Calculated properties

DFT-LDA gives YMn6Ge6 (space group P6/mmm) a density of states within about 0.4 eV of the Fermi energy of 0.699 states/eV per atom, a spin polarisation near the Fermi level of 16.17 % and a largest local spin magnetic moment μ_spin of 1.866 μ_B. Measurements on it find an ordered moment of 1.98 μB (for Mn, 2 K, neutron diffraction).

r2SCAN+D3(BJ) predicts that a neutral thallium-site vacancy in Rb2KTlI4 (space group P2/m, No. 10) (32-atom simulation cell) has a total magnetization of the cell of 1 μ_B and a largest local spin magnetic moment μ_spin of 0.095 μ_B.

BLYP predicts that NbW3Pt2Al6 (space group R3m) has a calculated energy band gap of 0.00 eV.

GGA-PBEsol predicts that zinc at the tin position in Ti3Sn (space group Pm-3m, No. 221) (1 out of 8) has a density of states within about 0.4 eV of the Fermi energy of 1.419 states/eV per atom.

HISS predicts that the Sr2Sc2Bi2S(100) surface (space group I4/mmm, No. 139) (12.2 Å slab) has a density of states within about 0.2 eV of the Fermi energy of 0.523 states/eV per atom.

DFT-LDA predicts that the (11-20) surface of NbPtCu (space group P-6m2) (10.8 Å film) has a density of states within about 0.2 eV of the Fermi energy of 0.893 states/eV per atom.

PET-OMat-S (machine-learned potential) predicts that PtPS (space group P213, No. 198) has a formation enthalpy of -0.45 eV/atom.

r2SCAN+rVV10 gives a neutral O vacancy (site 4 of 7) in Al2GeSiO7 (space group Cc) (44-atom cell, from the pure elements) a defect formation enthalpy ΔHf of 5.21 eV.

HISS+SOC gives HgGa2Po4 (space group I-42m, No. 121) (remark: doubtful: the gap is so narrow that the bands may be crossed or inverted) a calculated direct gap Eg,dir of 0.189 eV.

GGA-PBEsol gives the (010) surface of TiAl2 (space group Pmmn) (9.4 Å film) a workfunction of 4.04 eV.

r²SCAN gives the Ti8Ir2Ga(110) surface (space group C2/m, No. 12) (4.1 Å slab) a density of states within about 0.2 eV of the Fermi energy of 1.059 states/eV per atom.

HISS predicts that a (001) film of YAl (≈11 Å thick, Al → In substitution at the outermost Al sites) has a calculated energy band gap of 0.00 eV.

AM05 gives a neutral oxygen-site vacancy (2-fold site) in a sheet of WMo2O8 (33-atom simulation cell) a density of states within about 0.4 eV of the Fermi energy of 0.271 states/eV per atom.

HSE gives the Hf3Zr2CN4(110) surface (space group I4/mmm, No. 139) (9.1 Å slab) (remark: doubtful: it includes the strain energy of another functional's geometry) an E_surf of 1.59 J m⁻².

r2SCAN+SOC predicts that a neutral Cu interstitial in Mg3Zn4S5Se2 (space group R3m) (42-atom cell, from the pure elements) (remark: doubtful: it includes the strain energy of another functional's geometry) has a defect formation enthalpy ΔHf of 3.13 eV.

optB88-vdW gives neutral antisite phosphorus on the antimony sublattice in ordered In0.5Al0.5P0.5Sb0.5 (space group P3m1, No. 156) (36-atom simulation cell) a density of states within about 0.4 eV of the Fermi energy of 0.090 states/eV per atom.